Compound; Space group; System; experiment; Functional; Remark; Result
Ga2SeS; Pm; sheet, 2 layers; -; r2SCAN+rVV10; -; hole effective mass m_h* harmonically averaged over directions 3.524 m_0
RaAs2O6; P-31m; (10-11) surface, 7.0 Å film; -; DFT-HSE06; -; electron affinity 2.0 eV
AgCl; R3m; Se substituting for Cl (site 2 of 4), 1 in 16; -; N12; doubtful: it includes the strain energy of another functional's geometry; substitutional energy 1.9 eV
Hf4NbC2N3; Cm; neutral Hf vacancy (site 4 of 4), 30-atom cell, from the pure elements; -; DFT-PBEsol; -; defect formation energy 4.2 eV
AgBS₂(100); P2₁; thickness t = 13.0 Å; -; mTASK; -; computed E_gap 2.2 eV
Mg2Rh; Cmcm; (010) surface, 13.6 Å film; -; HISS; -; E_vac − E_F 3.7 eV
V₈Mo(101); I4/mmm; thickness t = 5.6 Å; -; DFT-r2SCAN; -; E_vac − E_F 3.8 eV
AgF₂(010); Pbcn; thickness t = 15.9 Å; -; AM05; doubtful: it includes the strain energy of another functional's geometry; surface energy 0.8 J m-2
Ba₂NbO₄; I4/mmm; -; -; DFT-PBEsol; -; electronic DOS in a window of about ±0.2 eV centered on the Fermi energy 0.380 states/eV per atom
In₅Ga₃S₈; Cm; -; -; DFT (LDA); doubtful: it includes the strain energy of another functional's geometry; alloy formation enthalpy from the P63/mmc parent compounds GaS and InS 17.42 meV per atom
Mg₄SiGeSe₈; F4̄3m; -; -; DFT-r2SCAN; -; alloy formation enthalpy from the Fd3̄m parent compounds Mg₂SiSe₄ and Mg₂GeSe₄ 0.938 meV per atom
AgIn₈(100); I4/mmm; thickness t = 9.8 Å; -; DFT-PBEsol; -; surface energy 0.5 J m-2
Hf₃TiS₃Se₅; Pm; sheet, 2-layer; -; PET-MAD-S 1.6+D3(BJ) (machine-learned potential); -; cleaving energy 0.4 J m-2
Mg2ZnS2Se; Cmc21; Ga substituting for Zn, 1 in 8; -; DFT-PBEsol; doubtful; "total magnetization of the cell 0.499 μB; largest on-site spin moment 0.122 μB"
Rb₂CdZn₂S₄(010); C2/m; thickness t = 7.7 Å; -; GAM; -; IP 4.9 eV
Mg₂Y₂Ag₃Au; I4mm; -; -; DFT (LDA); doubtful: it includes the strain energy of another functional's geometry; alloy formation enthalpy from the P4/mmm parent compounds MgYAu₂ and MgYAg₂ -6.773 meV per atom
D019 WCo₃; -; strontium substituting for tungsten (Sr(W)), 1 out of 6; -; BEEF-vdW; doubtful: it includes the strain energy of another functional's geometry; substitutional energy 4.2 eV
LaCoNi; P6̄m2; neutral cobalt-on-nickel antisite defect (Co(Ni)), 24-atom cell, chemical potentials of the pure elements; -; vdW-DF2; doubtful: it includes the strain energy of another functional's geometry; defect formation energy 0.3 eV
TaV₅C₆(010); C2/m; thickness t = 4.4 Å; -; DFT-r2SCAN; -; electronic DOS in a window of about ±0.2 eV centered on the Fermi energy 0.633 states/eV per atom
φ-AgIn2; I4/mcm; Ta substituting for In, 1 in 16; -; DFT-HSE06; -; substitutional energy 2.4 eV
Cr₂Rh₃Zn; P4/mmm; -; -; HSE12s; -; computed E_gap 0.0 eV
VCoPtPd(100); I4̄m2; thickness t = 7.5 Å; -; DFT-PBEsol; doubtful; E_vac − E_F 4.8 eV
Cs₂ZnSnSe₄; I4̄2m; -; -; r2SCAN+D3(BJ)+SOC; -; computed E_gap 2.0 eV
chalcopyrite CuInTe₂; -; -; band gap 0.95 eV; DD-PBE0; -; "computed largest spacing between adjacent energy levels near the Fermi level 0.560 eV; computed occupied-unoccupied gap 0.560 eV"
GeSi₅C₂; P3m1; sulfur substituting for carbon (S(C)) (next to 4 Si), 1 out of 8; -; MACE-MPA-0 (machine-learned potential); doubtful: the cell, or its vacuum, may be too small for this result; substitutional energy -0.2 eV
Ag₉Cu(110); Pmmm; thickness t = 6.9 Å; -; DFT-r2SCAN; doubtful; E_vac − E_F 4.5 eV
CaAg₂Zn₂; I4/mmm; -; -; PET-MAD-S 1.6 (machine-learned potential); -; E_f -0.2 eV atom⁻¹
CrB-type ScSi; Cmcm; titanium substituting for scandium (Ti(Sc)), 1 out of 14; -; DFT-PBEsol; -; substitutional energy 0.4 eV
V4NiGa; Cmmm; -; -; r2SCAN+SOC; -; electronic DOS in a window of about ±0.2 eV centered on the Fermi energy 0.671 states/eV per atom
MgNi₂In(101̄0); P6₃/mmc; thickness t = 11.1 Å; -; v2-sregTM; -; E_vac − E_F 4.5 eV
Hf₄CuS₈; I4̄m2; neutral hafnium-site vacancy (V(Hf)), 26-atom simulation cell; -; mBEEF; -; electronic DOS in a window of about ±0.4 eV centered on the Fermi energy 0.369 states/eV per atom
AuGaS₂; R3̄m; -; -; r2SCAN+D3(BJ); -; E_f -0.6 eV atom⁻¹